Compound; Symmetry; System; Method; Remark; Result; experiment
WPI; P-6m2, No. 187; -; r2SCAN meta-GGA; -; density of states at the Fermi level 0.604 states/eV per atom; -
CuZnH3; Pm-3m; at 12 GPa; r2SCAN+D3(BJ); -; density of states at the Fermi level 0.168 states/eV per atom; -
Y6AlC2Pb; P4/mmm, No. 123; -1% biaxial strain in the (001) plane; WC; -; "density of states at the Fermi level 0.313 states/eV per atom; energy relative to the unstrained cell 3.269 meV/atom; mean in-plane stress, positive in tension -2.228 GPa"; -
Si2CGe; R3m, No. 160; -3% uniaxial strain along [0001]; DFT-LDA; -; "density of states at the Fermi level 0.175 states/eV per atom; mean Fermi velocity 6.725 10⁵ m/s; energy relative to the unstrained cell 7.612 meV/atom; uniaxial stress, positive in tension -5.901 GPa"; -
HgMoTa2; Fm-3m, No. 225; -; DFT-LDA; -; "density of states at the Fermi level 0.349 states/eV per atom; mean Fermi velocity 2.846 10⁵ m/s"; -
NbBiPb2O6; P4/mmm, No. 123; -; PBE+U; -; density of states at the Fermi level 0.195 states/eV per atom; -
Cu; Fm-3m, No. 225; -; DFT (PBEsol); -; "density of states at the Fermi level 0.299 states/eV per atom; mean Fermi velocity 10.89 10⁵ m/s; shear modulus (Hill average) 61.67 GPa; Young's modulus (Hill average) 165.3 GPa; elastic constant C11 214.3 GPa; elastic constant C12 151.3 GPa"; shear modulus 45 GPa (fcc), Young's modulus 129.8 GPa (298 K, OFHC grade), C11 168.4 GPa (single crystal, 300 K), C12 121.4 GPa (cubic, single crystal, 298 K)
HgGeN2; P-6m2; -; PBE+D3(BJ); doubtful; "density of states at the Fermi level 0.444 states/eV per atom; mean Fermi velocity 3.062 10⁵ m/s"; -
SnCdCu2O4; P-3m1, No. 164; at 15 GPa; DFT (PBEsol); -; "density of states at the Fermi level 0.385 states/eV per atom; spin polarisation near the Fermi level -29.44 %; largest spin moment on one atom 0.142 μB"; -
LaB5C; P4mm; -; DFT (PBE); -; density of states at the Fermi level 0.209 states/eV per atom; -
Hg2AgAu; Pmm2, No. 25; -; optB88-vdW; -; "density of states at the Fermi level 0.334 states/eV per atom; mean Fermi velocity 11.26 10⁵ m/s"; -
RuZrPb2O6; P4/mmm, No. 123; -; DFT (PBE); -; "density of states at the Fermi level 0.321 states/eV per atom; spin polarisation near the Fermi level -59.70 %"; -
CoMn; P4/mmm, No. 123; -2% biaxial strain in the (110) plane; LDA (VWN); -; "density of states at the Fermi level 1.353 states/eV per atom; mean Fermi velocity 3.139 10⁵ m/s; spin polarisation near the Fermi level 8.04 %; largest spin moment on one atom 0.510 μB"; -
PbSiGe2; P3m1, No. 156; -; r2SCAN meta-GGA; -; "density of states at the Fermi level 0.193 states/eV per atom; mean Fermi velocity 4.220 10⁵ m/s"; -
SnSSe; P6_3mc, No. 186; -; DFT-LDA; -; density of states at the Fermi level 0.377 states/eV per atom; -
WC-type HfN; -; -; WC; -; density of states at the Fermi level 0.857 states/eV per atom; -
Au5Ca; F-43m, No. 216; -; PW91; doubtful: the k-mesh, or the interpolation on it, may be too coarse; density of states at the Fermi level 0.306 states/eV per atom; -
NiCoRu; I4mm, No. 107; -; DFT (PBEsol); -; "density of states at the Fermi level 1.394 states/eV per atom; mean Fermi velocity 3.156 10⁵ m/s; spin polarisation near the Fermi level -1.65 %; largest spin moment on one atom 1.129 μB"; -
NbTa2Si6; C222, No. 21; -; WC; -; density of states at the Fermi level 0.351 states/eV per atom; -
NbTiGeSi3; C2, No. 5; -; WC; -; density of states at the Fermi level 0.257 states/eV per atom; -
Tl2SbBi; P4/mmm, No. 123; at 6 GPa; DFT-LDA; doubtful; "density of states at the Fermi level 0.447 states/eV per atom; mean Fermi velocity 7.110 10⁵ m/s"; -
PtNi4Zn5; C2/m; -; revTPSS; -; density of states at the Fermi level 0.263 states/eV per atom; -
NbMoSe2S2; P-6m2; -; r2SCAN meta-GGA; -; density of states at the Fermi level 0.463 states/eV per atom; -
Al2IrTa; I-4m2, No. 119; on the lattice of TaNiAl2; DFT (PBEsol); -; "density of states at the Fermi level 0.545 states/eV per atom; mean Fermi velocity 3.627 10⁵ m/s"; -
face-centered cubic Co; -; no spin; DFT (PBE); -; "density of states at the Fermi level 2.182 states/eV per atom; mean Fermi velocity 3.174 10⁵ m/s; energy relative to the ferromagnetic start 184.0 meV per Co atom"; -
Ti6BSi2; P-62m; +3% shear strain between [1-100] and [0001]; r2SCAN meta-GGA; -; "density of states at the Fermi level 0.529 states/eV per atom; energy relative to the unstrained cell 5.221 meV/atom; shear stress 3.828 GPa"; -
ordered Sn0.5Ge0.5Se2; P-3m1, No. 164; -; DFT (PBE); -; density of states at the Fermi level 0.162 states/eV per atom; -
delta′-Ti2N; -; -1.5% biaxial strain in the (001) plane; DFT (PBEsol); -; "density of states at the Fermi level 0.363 states/eV per atom; energy relative to the unstrained cell 8.773 meV/atom; mean in-plane stress, positive in tension -8.010 GPa"; -
δ′-NbN; P63/mmc; started as P63/mmc; r2SCAN meta-GGA; -; "density of states at the Fermi level 0.176 states/eV per atom; mean Fermi velocity 4.692 10⁵ m/s"; -
PtPdGeSi; Pm, No. 6; at 2.5 GPa; DFT (PBEsol); -; density of states at the Fermi level 0.252 states/eV per atom; -
FeB; Pnma, No. 62; -; DFT (PBEsol); -; "density of states at the Fermi level 0.818 states/eV per atom; spin polarisation near the Fermi level -80.24 %; largest spin moment on one atom 1.125 μB"; ordered moment 1.1 μB (for Fe, 4 K, magnetisation)
Pb2Be2As3P; R3m, No. 160; -; DFT (PBEsol); -; density of states at the Fermi level 0.122 states/eV per atom; -